DFT results

## quaternary Heusler CoMnNiSn, (001) biaxial strain, ε = +0.5%
HISS results
atomic volume: 14.2 Å³ per atom

## TiNbV₄ intermetallic (space group No. 216)
WC results
atomic volume: 14.6 Å³ per atom

## Ag3PO4 (space group P-3m1), +0.5% uniaxial strain along [11-20]
HSE06 hybrid DFT results
atomic volume: 14.5 Å³ per atom
measured: unstrained Ag3PO4 (P-43n): volume = 13.68 Å³/atom (diffraction)

## ZnTe (zinc telluride) (space group No. 166)
DFT-LDA results
atomic volume: 25.8 Å³ per atom
measured: ZnTe (F-43m): volume = 28.08 Å³/atom (diffraction)

## Ga₂NSb (space group No. 26), +2.4% strain applied along the [100] axis
PET-OMat-S (machine-learned potential) results
atomic volume: 19.4 Å³ per atom

## In3GaSe3S (space group Cm), +1.5% uniaxial strain along [001]
rVV10 results
atomic volume: 28.7 Å³ per atom

## MnP-type vanadium(II) sulfide
HSE06 hybrid DFT results
atomic volume: 13.3 Å³ per atom
measured: volume = 14.11 Å³/atom (diffraction)

## SrLa₂Se₄ (strontium lanthanum selenide) (space group No. 227)
GGA-PBEsol results
atomic volume: 34.9 Å³ per atom

## Ba₄GeS₄Se₄Si (space group No. 6)
BEEF-vdW results
atomic volume: 30.4 Å³ per atom

## Pb₂AlTaO₆ (lead aluminum tantalum oxide) (space group No. 225), 3 GPa
SevenNet-0 (machine-learned potential) results
atomic volume: 12.2 Å³ per atom

## Cu2CdSnTe4 (space group I-42m)
DFT-LDA results
atomic volume: 28.3 Å³ per atom

## CaGePtSi₂ (space group No. 107)
mBEEF results
atomic volume: 18.1 Å³ per atom

## BaCoNPdSr (space group No. 74)
r2SCAN meta-GGA results
atomic volume: 21.5 Å³ per atom

## Hf₂TiS₆ (hafnium titanium sulfide) (space group No. 164), (0001) biaxial strain, ε = -1%
r²SCAN+D3(BJ) results
atomic volume: 21.0 Å³ per atom

## CdHfN₂ (cadmium hafnium nitride) (space group No. 166), (0001) biaxial strain, ε = +0.8%
WC results
atomic volume: 12.7 Å³ per atom

## MgCu₂O₄ (magnesium copper oxide) (space group No. 53)
GGA-PBEsol results
atomic volume: 10.4 Å³ per atom